Simulation summary

Compound, Space group, Method, Result, experiment
Y2SrO4, Cmcm, PET-OMAD-S+D3(BJ) (machine-learned potential), "VRH shear modulus G 63.84 GPa; VRH Young's modulus 164.4 GPa; Voigt-Reuss-Hill Poisson ratio ν_VRH 0.288; speed of sound (longitudinal, polycrystalline) 6.251 km s⁻¹; transverse acoustic velocity vT in polycrystalline form 3.411 km s⁻¹; θD^el 467.2 K", "Y2SrO4 (Pnma): shear modulus 64 GPa (polycrystal, 99% dense, ultrasonic pulse-echo), Young's modulus 162 GPa (polycrystal, 298 K, 98.8% dense, ultrasonic pulse-echo), longitudinal speed of sound 6.175 km/s (polycrystal, 99% dense, ultrasonic pulse-echo), transverse speed of sound 3.479 km/s (polycrystal, 99% dense, ultrasonic pulse-echo), Debye temperature 471 K (polycrystal, from elastic constants, from room-temperature sound velocities, ultrasonic pulse-echo)"
In3GaN3As, P3m1, HSE06 hybrid DFT, VRH shear modulus G 39.01 GPa; VRH Young's modulus 104.8 GPa; elastic stiffness coefficient c11 171.9 GPa; elastic stiffness coefficient c12 72.28 GPa; elastic stiffness coefficient c13 75.68 GPa; elastic stiffness coefficient c33 213.8 GPa, -
Ge2BiSbS5, R3m, rVV10, VRH shear modulus G 15.06 GPa; VRH Young's modulus 39.76 GPa; elastic stiffness coefficient c11 71.94 GPa; elastic stiffness coefficient c12 34.21 GPa; elastic stiffness coefficient c13 22.61 GPa; elastic stiffness coefficient c33 43.64 GPa, -
In2Al2V2Hf, Imm2, PET-OMat-S (machine-learned potential), "VRH shear modulus G 63.34 GPa; VRH Young's modulus 159.6 GPa; max. Γ phonon freq. (computed cell) 339.1 cm⁻¹; mixing energy relative to HfV2In4 and HfV2Al4 in the I4/mmm structure 40.49 meV per atom; Voigt-Reuss-Hill Poisson ratio ν_VRH 0.260; speed of sound (longitudinal, polycrystalline) 5.095 km s⁻¹", -
NbV2Si, Ama2, PET-OMat-S (machine-learned potential), "VRH shear modulus G 57.15 GPa; VRH Young's modulus 154.3 GPa; Voigt-Reuss-Hill Poisson ratio ν_VRH 0.350; speed of sound (longitudinal, polycrystalline) 6.212 km s⁻¹; transverse acoustic velocity vT in polycrystalline form 2.983 km s⁻¹; θD^el 410.4 K", -
Au2O3, Fdd2, r2SCAN meta-GGA, "VRH shear modulus G 44.68 GPa; VRH Young's modulus 117.1 GPa; Voigt-Reuss-Hill Poisson ratio ν_VRH 0.311; speed of sound (longitudinal, polycrystalline) 3.837 km s⁻¹; transverse acoustic velocity vT in polycrystalline form 2.011 km s⁻¹; θD^el 282.8 K", -
Sc2GaBP4, Pm, PET-OMat-S (machine-learned potential), "VRH shear modulus G 41.19 GPa; VRH Young's modulus 104.1 GPa; Voigt-Reuss-Hill Poisson ratio ν_VRH 0.264; speed of sound (longitudinal, polycrystalline) 6.049 km s⁻¹; transverse acoustic velocity vT in polycrystalline form 3.426 km s⁻¹; θD^el 437.6 K", -
ZnAgPd, I4mm, PET-OMAD-S (machine-learned potential), VRH shear modulus G 40.80 GPa; VRH Young's modulus 111.2 GPa; elastic stiffness coefficient c11 176.7 GPa; elastic stiffness coefficient c12 104.8 GPa; elastic stiffness coefficient c13 127.0 GPa; elastic stiffness coefficient c33 147.0 GPa, -
HgCu2Cl2Br2, C2, DFT (PBEsol), "VRH shear modulus G 6.62 GPa; VRH Young's modulus 17.53 GPa; Voigt-Reuss-Hill Poisson ratio ν_VRH 0.323; speed of sound (longitudinal, polycrystalline) 2.195 km s⁻¹; transverse acoustic velocity vT in polycrystalline form 1.121 km s⁻¹", -
Bi4Te3S3, Pmn21, rVV10, "VRH shear modulus G 7.27 GPa; VRH Young's modulus 19.72 GPa; max. Γ phonon freq. (computed cell) 250.9 cm⁻¹; mixing energy relative to Bi2S3 and Bi2Te3 in the Pnma structure 53.33 meV per atom; Voigt-Reuss-Hill Poisson ratio ν_VRH 0.356; speed of sound (longitudinal, polycrystalline) 2.202 km s⁻¹", -
Sc2GeC, P63/mmc, MACE-MPA-0 (machine-learned potential), VRH shear modulus G 67.01 GPa; VRH Young's modulus 163.1 GPa; elastic stiffness coefficient c11 180.4 GPa; elastic stiffness coefficient c12 65.26 GPa; elastic stiffness coefficient c13 40.56 GPa; elastic stiffness coefficient c33 212.2 GPa, -
BaSe, P63/mmc, r2SCAN meta-GGA, VRH shear modulus G 20.12 GPa; VRH Young's modulus 51.18 GPa; elastic stiffness coefficient c11 57.67 GPa; elastic stiffness coefficient c12 27.59 GPa; elastic stiffness coefficient c13 20.12 GPa, -
Ba4AsP, P4/mmm, MACE-MPA-0 (machine-learned potential), VRH shear modulus G 8.62 GPa; VRH Young's modulus 23.43 GPa; elastic stiffness coefficient c11 40.13 GPa; elastic stiffness coefficient c12 27.58 GPa; elastic stiffness coefficient c13 16.20 GPa; elastic stiffness coefficient c33 50.39 GPa, -
HgCdMg2S3Se, Pm, MACE-MPA-0 (machine-learned potential), "VRH shear modulus G 15.22 GPa; VRH Young's modulus 41.35 GPa; Voigt-Reuss-Hill Poisson ratio ν_VRH 0.359; speed of sound (longitudinal, polycrystalline) 4.003 km s⁻¹; transverse acoustic velocity vT in polycrystalline form 1.879 km s⁻¹; θD^el 213.0 K", -
Ga6As5Sb, P3m1, DFT (PBEsol), VRH shear modulus G 37.92 GPa; VRH Young's modulus 95.07 GPa; elastic stiffness coefficient c11 118.5 GPa; elastic stiffness coefficient c12 43.53 GPa; elastic stiffness coefficient c13 28.50 GPa; elastic stiffness coefficient c33 141.0 GPa, -
Cd2Zn3S4Te, R3m, PET-OMAD-S (machine-learned potential), VRH shear modulus G 20.16 GPa; VRH Young's modulus 54.42 GPa; elastic stiffness coefficient c11 85.84 GPa; elastic stiffness coefficient c12 46.28 GPa; elastic stiffness coefficient c13 40.52 GPa; elastic stiffness coefficient c33 121.2 GPa, -
MgLiNaTe2, P3m1, PET-MAD-S 1.6 (machine-learned potential), VRH shear modulus G 13.77 GPa; VRH Young's modulus 34.54 GPa; elastic stiffness coefficient c11 49.94 GPa; elastic stiffness coefficient c12 18.37 GPa; elastic stiffness coefficient c13 10.55 GPa; elastic stiffness coefficient c33 36.35 GPa, -
ZnPt2Sc3, P4/mmm, HISS, VRH shear modulus G 62.94 GPa; VRH Young's modulus 160.2 GPa; elastic stiffness coefficient c11 193.7 GPa; elastic stiffness coefficient c12 94.69 GPa; elastic stiffness coefficient c13 74.92 GPa; elastic stiffness coefficient c33 181.8 GPa, -
Cd5S2Se2Te, R3m, Stillinger-Weber (force field), VRH shear modulus G 30.53 GPa; VRH Young's modulus 76.86 GPa; elastic stiffness coefficient c11 93.65 GPa; elastic stiffness coefficient c12 33.26 GPa; elastic stiffness coefficient c13 30.48 GPa; elastic stiffness coefficient c33 102.4 GPa, -
Ga3B2NP4, R3m, PET-MAD-S 1.6 (machine-learned potential), VRH shear modulus G 84.04 GPa; VRH Young's modulus 204.9 GPa; elastic stiffness coefficient c11 226.1 GPa; elastic stiffness coefficient c12 57.06 GPa; elastic stiffness coefficient c13 59.06 GPa; elastic stiffness coefficient c33 299.6 GPa, -
IrZrLiSi, F-43m, PET-OMat-S (machine-learned potential), VRH shear modulus G 74.65 GPa; VRH Young's modulus 193.6 GPa; elastic stiffness coefficient c11 231.9 GPa; elastic stiffness coefficient c12 122.5 GPa; elastic stiffness coefficient c44 91.96 GPa; Voigt-Reuss-Hill Poisson ratio ν_VRH 0.297, -
CdTlPSe, R3m, GAM, VRH shear modulus G 19.41 GPa; VRH Young's modulus 49.76 GPa; elastic stiffness coefficient c11 69.42 GPa; elastic stiffness coefficient c12 24.53 GPa; elastic stiffness coefficient c13 20.16 GPa; elastic stiffness coefficient c33 74.12 GPa, -
AuBa, R-3m, DFT (PBEsol), VRH shear modulus G 7.51 GPa; VRH Young's modulus 20.04 GPa; elastic stiffness coefficient c11 54.71 GPa; elastic stiffness coefficient c12 34.45 GPa; elastic stiffness coefficient c13 7.58 GPa; elastic stiffness coefficient c33 17.15 GPa, -
SrNi2Al3, P6/mmm, SevenNet-l3i5 (machine-learned potential), VRH shear modulus G 33.54 GPa; VRH Young's modulus 88.76 GPa; elastic stiffness coefficient c11 113.3 GPa; elastic stiffness coefficient c12 51.92 GPa; elastic stiffness coefficient c13 78.31 GPa; elastic stiffness coefficient c33 123.2 GPa, -